Simulation summary

With DFT-PBEsol, we obtain for Be2Ni3 [P4/mmm, #123] a formation energy of -0.4 eV/atom.

Calculations on La4MgBi2 [I-42d] with DFT (r2SCAN) yield a formation energy of -0.7 eV/atom.

With DFT (r2SCAN), we obtain for tetragonal MoCoSr2O6 a formation energy of -2.5 eV/atom. Experimentally, MoCoSr2O6 (I4/m) has a formation enthalpy of -2423 kJ/mol (powder, 298.15 K, drop solution calorimetry).

Calculations on ReC [Pm-3m, #221] with DFT (r2SCAN) yield a formation energy of 0.6 eV/atom.

With DFT (r2SCAN), we obtain for Ru2BaP2 [I4/mmm, #139] a formation energy of -1.1 eV/atom.

With r²SCAN+rVV10, we obtain for Bi3Ba7NaTe3 [R3, #146] a formation energy of -1.5 eV/atom.

With DFT (r2SCAN), we obtain for Sc3CuO6 [Ibca, #73] a formation energy of -2.9 eV/atom.

Calculations on TaW3Bi [P4/nmm] with r²SCAN+rVV10 yield a formation energy of 0.1 eV/atom.